How well do first-principles methods describe Tb2Co3Si5 (C2/c)?

Volume
- calculated, r2SCAN: 14.67 Å³/atom
- calculated, PBE: 14.9 Å³/atom
- experiment: 14.81 Å³/atom (diffraction)